Simulation summary

Ga2 S1 Se1 (space group Pm, No. 6), freestanding sheet, 2 layers thick
functional: HSE06+D3(BJ)
theoretical bandgap energy: 2.65 eV

Al1 Ge1 Te3 (space group P-31m, No. 162), freestanding sheet, 2 layers thick
functional: HSE06+D3
theoretical bandgap energy: 1.87 eV

BeHgS2 (space group R3m), (11-20) surface, 5.6 Å film
functional: HSE12
theoretical bandgap energy: 3.09 eV

WMoRu6 (space group P-3m1), (10-11) surface, 8.3 Å film
functional: DFT-HSE06
theoretical bandgap energy: 0.00 eV

(010)-oriented Ir1 Mg1 P1 surface (space group P2_1/c, No. 14), 7.7 Å slab
functional: DFT-HSE06
theoretical bandgap energy: 0.00 eV

(100)-oriented Sc1 Sn1 Sr1 surface (space group P4/nmm, No. 129), 9.5 Å slab
functional: DFT-PBEsol
theoretical bandgap energy: 0.00 eV

(110)-oriented C1 N2 Zn1 surface (space group I-42d, No. 122), 6.2 Å slab
functional: DFT-HSE06
remark: doubtful: the cells may differ in a second way, such as a distortion that only some of them made, so their differences needn't come from the stated change
theoretical bandgap energy: 4.81 eV
expt.: bulk C1 N2 Zn1 (I-42d): band gap 4.32 eV (indirect gap)

Cd3ZnSTe3 (space group R3m), (11-20) surface, 4.4 Å film
functional: optPBE-vdW
theoretical bandgap energy: 1.96 eV

(11-20)-oriented Ge3 Sn1 surface (space group R-3, No. 148), 10.3 Å slab
functional: DFT-HSE06
theoretical bandgap energy: 0.00 eV

BaPtAl2 (space group R3m), (11-20) surface, 10.9 Å film
functional: DFT-HSE06
theoretical bandgap energy: 0.00 eV

As1 Rh1 Sc1 (space group P-62m, No. 189)
functional: DFT-HSE06
theoretical bandgap energy: 0.00 eV

(100)-oriented Ru2 Si2 Zr1 surface (space group I4/mmm, No. 139), 6.1 Å slab
functional: HISS
theoretical bandgap energy: 0.00 eV

Ba2MgAl2As4 (space group C2/m), (010) surface, 8.1 Å film
functional: DFT-PBEsol
remark: doubtful: the gap is so narrow that the bands may be crossed or inverted
theoretical bandgap energy: 0.10 eV

(010)-oriented In1 Mg1 Ni1 surface (space group Pnma, No. 62), 8.6 Å slab
functional: rev-vdW-DF2
theoretical bandgap energy: 0.00 eV

Al5 Co2 Ni1 Pt1 Ru1 (space group Amm2, No. 38)
functional: r2SCAN+rVV10
theoretical bandgap energy: 0.00 eV

(0001)-oriented Ta3 W1 surface (space group R-3m, No. 166), 3.8 Å slab
functional: DFT-HSE06
theoretical bandgap energy: 0.00 eV